{"formula": "tetragonal Y2AuIn", "sg": "P4/mmm, #123", "xc": "BEEF-vdW", "remark": "doubtful", "avg. Fermi velocity vF [10⁵ m/s]": 3.905}
{"formula": "monoclinic AuAsSe", "sg": "Cm, #8", "case": "on the lattice of AuAsTe", "xc": "TM", "electronic density of states near the Fermi level (within about 0.2 eV) [states/eV per atom]": 0.263}
{"formula": "tetragonal Ta3Li2", "sg": "I4/mmm, #139", "xc": "DFT-PBEsol", "remark": "without LO-TO splitting", "highest phonon wavenumber at q = 0 (without LO–TO splitting) [cm^-1]": 403}
{"formula": "orthorhombic HfTiCSi", "sg": "Pmn21, #31", "xc": "DFT-PBEsol", "electronic density of states near the Fermi level (within about 0.2 eV) [states/eV per atom]": 0.349}
{"formula": "rhombohedral MgHg6Te7", "sg": "R3m, #160", "case": "+0.8% uniaxial strain along [0001]", "xc": "DFT-PBEsol", "min. optical phonon freq. at Γ (imag. as negative) [cm^-1]": 12.95}
{"formula": "SrB2O4", "sg": "Cccm", "xc": "DFT-PBEsol", "remark": "without LO-TO splitting", "highest phonon wavenumber at q = 0 (without LO–TO splitting) [cm^-1]": 1225}
{"formula": "CrB-type titanium monoboride", "xc": "DFT-r2SCAN", "ρ_calc [g/cm3]": 4.604, "mean distance to the closest neighbouring atom [Å]": 2.085, "cell parameter a [Å]": 3.278, "b-axis length [Å]": 8.472, "lattice parameter c [Å]": 3.048, "⟨d⟩ from the Ti site to its 7 NNs [Å]": 2.382, "expt.": "TiB (Pnma): density 4.5 g/cm³"}
{"formula": "rhombohedral magnesium diiodide", "sg": "R-3m, #166", "xc": "r2SCAN+D3(BJ)", "atomic volume [Å³/atom]": 34.5, "expt.": "MgI2 (P-3m1): volume 34.18 Å³/atom (150 K, diffraction)"}
{"formula": "In3GaP3As", "sg": "Cm", "case": "+1.2% biaxial strain in the (001) plane", "xc": "DFT-r2SCAN", "min. optical phonon freq. at Γ (imag. as negative) [cm^-1]": 53.45}
{"formula": "zinc blende beryllium selenide", "case": "+2.25% shear strain between [001] and [110]", "xc": "DSH", "theoretical direct gap Eg,dir [eV]": 5.732, "expt.": "unstrained BeSe (zincblende, F-43m): smallest direct gap 5.5 eV (direct gap at zone centre)"}
{"formula": "monoclinic PbSn2ZnSeS3", "sg": "Cm, #8", "xc": "PBEsol0+SOC", "atomic volume [Å³/atom]": 24.9}
{"formula": "rhombohedral NaLaHfSnO6", "sg": "R3, #146", "xc": "DFT-r2SCAN", "static dielectric constant ε0": 43.5}
{"formula": "rhombohedral zinc hexafluorostannate", "sg": "R-3, #148", "case": "+3% biaxial strain in the (0001) plane, other dimensions held", "xc": "DFT-r2SCAN", "remark": "without LO-TO splitting", "highest phonon wavenumber at q = 0 (without LO–TO splitting) [cm^-1]": 619}
{"formula": "CoAl2", "sg": "Fm-3m", "case": "on the lattice of PtAl2", "xc": "DFT-HSE06", "remark": "doubtful; without LO-TO splitting", "highest phonon wavenumber at q = 0 (without LO–TO splitting) [cm^-1]": 264}
{"formula": "Ge2TeSe4S2", "sg": "C2", "case": "-3% uniaxial strain along [010], other dimensions held", "xc": "r2SCAN+rVV10", "mean distance to the closest neighbouring atom [Å]": 2.494, "shortest bond length from Se to its first coordination sphere [Å]": 2.535, "maximum distance from Se to its first-shell neighbors [Å]": 2.757}
{"formula": "hexagonal close-packed elemental lithium", "xc": "DFT (LDA)", "electronic density of states near the Fermi level (within about 0.2 eV) [states/eV per atom]": 0.489, "avg. Fermi velocity vF [10⁵ m/s]": 7.469}
{"formula": "cubic Ra2ScBiO6", "sg": "Fm-3m, #225", "xc": "DFT-PBEsol", "min. optical phonon freq. at Γ (imag. as negative) [cm^-1]": 88.45, "average high-frequency dielectric constant": 5.358, "long-wavelength index of refraction (isotropic average)": 2.315, "optical anisotropy Δn (ne − no)": 0.000}
{"formula": "cubic Ag4I3Cl", "sg": "Pm-3m, #221", "xc": "DFT (LDA)", "modulus of rigidity (Hill average) [GPa]": 15.20, "Young's modulus (Voigt–Reuss–Hill average) [GPa]": 41.94, "Γ-point frequency of the computational cell's topmost phonon branch [cm^-1]": 135.0, "isotropic Poisson ratio (VRH)": 0.380, "polycrystalline P-wave velocity [km/s]": 3.296, "transverse acoustic velocity vT in polycrystalline form [km/s]": 1.452}
{"formula": "tetragonal SiGe", "sg": "P4322, #95", "xc": "PBEsol on HSE06 bands + spin-orbit coupling", "isotropically averaged hole mobility (T = 300 K) [cm²/Vs]": 1495, "hole mobility in the ab plane at room temperature [cm²/Vs]": 1381, "hole mobility parallel to c at room temperature [cm²/Vs]": 1722, "hole mobility along the stress direction at room temperature [cm²/Vs]": 1722, "mean hole mobility transverse to the applied stress at room temperature [cm²/Vs]": 1381}
{"formula": "orthorhombic InB3Sb2As2", "sg": "Amm2, #38", "xc": "TM", "atomic volume [Å³/atom]": 18.7}
{"formula": "Y2Se2Te", "sg": "Immm", "xc": "DFT-r2SCAN", "atomic volume [Å³/atom]": 32.2}
{"formula": "rhombohedral BaMgAg2", "sg": "R-3m, #166", "xc": "HSE12s", "theoretical E_gap [eV]": 0.00}
{"formula": "orthorhombic V3Ag", "sg": "Cmmm, #65", "xc": "DFT-HSE06", "remark": "doubtful: it includes the strain energy of another functional's geometry", "ΔHf [eV atom⁻¹]": 0.15}
{"formula": "rhombohedral SrYInSnO6", "sg": "R3, #146", "xc": "SOGGA", "average electron effective mass [m_0]": 0.32}